First-principles data

1. MoWS₂Se₂ [P6̄m2], (0001) plane strained biaxially by +1.5%: PBE+D3(BJ) (remark: without LO-TO splitting) highest zone-center phonon frequency 448 cm⁻¹
2. CuCoTi₂ [P4mm]: DFT (PBEsol) (remark: without LO-TO splitting) highest zone-center phonon frequency 287 cm⁻¹
3. Cd₄S₂SeTe [P3m1]: Stillinger-Weber (force field) (remark: without LO-TO splitting) highest zone-center phonon frequency 356 cm⁻¹
4. AgGaSSe, sheet: DFT (PBE) (remark: without LO-TO splitting) highest zone-center phonon frequency 295 cm⁻¹
5. ScAlN2 [P4/mmm], +1.6% biaxial strain in the (100) plane: DFT (PBEsol) (remark: without LO-TO splitting) highest zone-center phonon frequency 595 cm⁻¹
6. MgSc [Pm-3m]: rev-vdW-DF2 (remark: without LO-TO splitting) highest zone-center phonon frequency 262 cm⁻¹
7. LiH2OCl [Cmcm]: DFT (PBE) (remark: without LO-TO splitting) highest zone-center phonon frequency 3380 cm⁻¹
8. Li₃As [P6₃/mmc], constrained to the Li₃Sb lattice: DFT (PBEsol) (remark: without LO-TO splitting) highest zone-center phonon frequency 382 cm⁻¹
9. Sn₂Ge₃Si₃ [Cm]: MACE-MPA-0 (machine-learned potential) (remark: without LO-TO splitting) highest zone-center phonon frequency 384 cm⁻¹
10. K₂CO₃ [P6₃/mmc], -1.5% strain applied along the [0001] axis: DFT (PBE) (remark: without LO-TO splitting) highest zone-center phonon frequency 1373 cm⁻¹
11. ZrP [P6₃/mmc], constrained to the ZrAs lattice: DFT (PBEsol) (remark: without LO-TO splitting) highest zone-center phonon frequency 342 cm⁻¹
12. GeZr₃O₈ [R3̄m]: SevenNet-0 (machine-learned potential) (remark: without LO-TO splitting) highest zone-center phonon frequency 577 cm⁻¹
13. CsCl-type CsBr [Pm3̄m], under an applied pressure of 6 GPa: r2SCAN+D3(BJ) (remark: without LO-TO splitting) highest zone-center phonon frequency 123 cm⁻¹ [lab value: CsBr (Pm-3m) at ambient pressure: highest zone-centre phonon = 76.39 cm⁻¹ (measured phonon dispersion)]
14. Cd₂KRbF₆ [Fm3̄m], constrained to the RbKZn₂F₆ lattice: DFT (PBE) (remark: without LO-TO splitting) highest zone-center phonon frequency 690 cm⁻¹
15. CrSi₂ [P6₄22], under an applied pressure of 3 GPa: DFT (PBE) (remark: without LO-TO splitting) highest zone-center phonon frequency 477 cm⁻¹ [lab value: CrSi2 (P6222): highest zone-centre phonon = 456 cm⁻¹ (the highest Raman-active mode, at 295 K, by Raman spectroscopy, on a single crystal)]
16. WMgCd₂O₆ [I4/m], constrained to the Sr₂MgWO₆ lattice: DFT (PBE) (remark: without LO-TO splitting) highest zone-center phonon frequency 758 cm⁻¹
17. Hg4Se3Te [Pmm2]: PET-MAD-S 1.6 (machine-learned potential) (remark: without LO-TO splitting) highest zone-center phonon frequency 165 cm⁻¹
18. NiNa₂F₆ [Fm3̄m]: PET-OMat-S (machine-learned potential) (remark: without LO-TO splitting) highest zone-center phonon frequency 635 cm⁻¹
19. MnV [Pm3̄m]: MS2 (remark: without LO-TO splitting) highest zone-center phonon frequency 320 cm⁻¹
20. ZnCdSSe [P3m1], (0001) plane strained biaxially by -1.2%: DFT (PBE) (remark: without LO-TO splitting) highest zone-center phonon frequency 285 cm⁻¹
21. Al2AsSb [P-4m2]: DFT (PBEsol) (remark: without LO-TO splitting) highest zone-center phonon frequency 356 cm⁻¹
22. Al₂CuIr [P4/mmm]: DFT (PBE) (remark: without LO-TO splitting) highest zone-center phonon frequency 379 cm⁻¹
23. BaAg5 [P6/mmm]: DFT (PBEsol) (remark: without LO-TO splitting) highest zone-center phonon frequency 170 cm⁻¹
24. Nb₂TiCN₂ [P3m1]: PET-OMAD-S (machine-learned potential) (remark: without LO-TO splitting) highest zone-center phonon frequency 671 cm⁻¹